Simulation summary

formula; symmetry; system; functional; remark; result; experiment
scandium hafnium sulfide ScHf3S6; C2/m; (010) face; r2SCAN+rVV10; -; workfunction 4.0 eV; -
PtSi2; Pnnm; -; HSE06; -; computed E_gap 0.0 eV; -
Hf2Zr8MnBi5; I422; -; r2SCAN; -; heat of formation -0.4 eV per atom; -
Pt-In-Bi compound Pt2InBi; P-6m2; (10-10) face; RPA, on RPBE's structures; -; "OH adsorption energy (RPA) 0.33 eV; adsorption energy ΔE_ads of O at the random-phase approximation (RPA) level 1.72 eV; E_ads(O) − E_ads(OH) (RPA) 1.38 eV"; -
PbGe3S4; Pm; -; r2SCAN; -; bulk modulus B 26 GPa; -
silver cadmium gallium telluride AgCdGaTe3; C2221; -; r2SCAN; -; "theoretical density 5.79 g/cc; E_compound − E_competing phases 8 meV/atom; cohesive energy 2.67 eV per atom"; -
lead mercury niobium oxide Pb3HgNb2O9; Cm; -; r2SCAN; -; "theoretical density 8.55 g/cc; cohesive energy 5.07 eV per atom"; -
barium erbium copper sulfide BaErCuS3; Cmcm; -; r2SCAN; -; electronic contribution to the dielectric constant from r2SCAN 6.06; -
molybdenum technetium sulfide Mo7TcS16; Amm2; -; r2SCAN+rVV10; -; "largest atomic magnetic moment 0.42 Bohr magnetons; magnetization 0.00 T; energetic preference for ferromagnetism over the lowest-lying alternative ordering -9 meV per magnetic atom"; -
HfZrCoAs; P21/m; -; r2SCAN; -; heat of formation -0.8 eV per atom; -
yttrium ruthenium oxide YRu2O6; P-31m; (0001) face; r2SCAN; may be polar; E_surf 1.4 J/m^2; -
SnGe4Te4Se; R3m; -; the study of doping limits (r2SCAN, against HSE06's band edges); -; "n-type doping limit below the conduction band minimum 0.66 eV; p-type doping limit above the VBM -0.36 eV"; -
KLaSiO4; Pnma; -; r2SCAN+U ΔSCF, scaled to measurement; -; estimated E_abs (Ce³⁺, lowest 4f→5d) 3.41 eV; -
Mn-Sn compound MnSn3; P-1; -; r2SCAN; the magnetic order is undecided; net magnetization 0.0 μ_B/atom; -
Y-Co-Ga compound Y2Co15Ga2; R-3m; (10-10) face; r2SCAN; -; workfunction 4.0 eV; -
MgCdSe2; Pna21; -; HSE06; -; computed E_gap 2.6 eV; -
barium tantalum nitride Ba2TaN3; C2/c; -; r2SCAN; -; bulk modulus B 66 GPa; -
calcium hafnium titanium oxide Ca4Hf3TiO12; I4mm; -; r2SCAN+rVV10; -; net magnetization 0.0 μ_B/atom; -
Ba2SrTi2O7; I4/mmm; -; r2SCAN; -; "58.4 nm reflectivity calculated with time-dependent DFT 10.5 %; 30.4 nm reflectivity calculated with time-dependent DFT 1.33 %; inverse absorption coefficient α⁻¹ at 58.4 nm from time-dependent density functional theory 6.5 nm; inverse absorption coefficient α⁻¹ at 30.4 nm from time-dependent density functional theory 15.1 nm"; -
Bi4SeS5(10-14); R-3m; -; r2SCAN+rVV10; -; E_surf 0.4 J/m^2; -
CuAl2AsSe2; I-4m2; -; r2SCAN+rVV10; -; bulk modulus B 76 GPa; -
lanthanum nickel silicide La3Ni4Si4; Immm; (017) face, spin-paired calculation; r2SCAN; -; workfunction 3.5 eV; -
barium copper hafnium sulfide Ba2Cu2HfS5; C2/m; -; HSE06; -; computed E_gap 1.0 eV; -
hexagonal ReB2; P63/mmc; -; r2SCAN; -; "shear modulus of elasticity 292 GPa; E-modulus 686 GPa"; shear modulus 273 GPa (hexagonal ReB2 type, 295 K, resonant ultrasound spectroscopy), Young's modulus 712 GPa (polycrystal, nanoindentation)
CdZnGe2P4; I-4; Ga(i); the study of a defect (r2SCAN, against HSE06's band edges); -; "defect formation energy for a midgap Fermi level, minimized over the allowed atomic chemical potentials 3.53 eV; energy to form the interstitial from its elemental reservoir at a mid-gap Fermi level 2.80 eV"; -
NbAg8Ge7Si8P24; Cm; -; r2SCAN; -; "shear modulus of elasticity 39 GPa; E-modulus 101 GPa"; -
silver cadmium vanadium oxide AgCdVO4; Pnma; -; r2SCAN; -; OH* binding free energy ΔG_OH 1.03 eV; -
Ca18Ga17SbSe18S27; P3m1; -; vdW-DF-cx; -; mean atomic volume 24 Å^3/atom; -
Y2MnFeO6; P21/c; (211) surface, on: cation; r2SCAN+U; -; NH3 adsorption energy at a metal or metalloid cation site -1.23 eV; -
magnesium mercury cadmium telluride MgHg2CdTe4; I-42m; -; r2SCAN; -; heat of formation -0.5 eV per atom; -
alpha-V2O5; Pmmn; -; r2SCAN; -; computed direct gap E_g^dir 2.47 eV; smallest direct gap 2.3 eV (powder, diffuse reflectance)
magnesium zinc tin arsenide MgZnSn2As4; I-4; -; the study of doping limits (r2SCAN+rVV10, against HSE06's band edges); -; "n-type doping limit below the conduction band minimum -0.30 eV; p-type doping limit above the VBM 0.27 eV"; -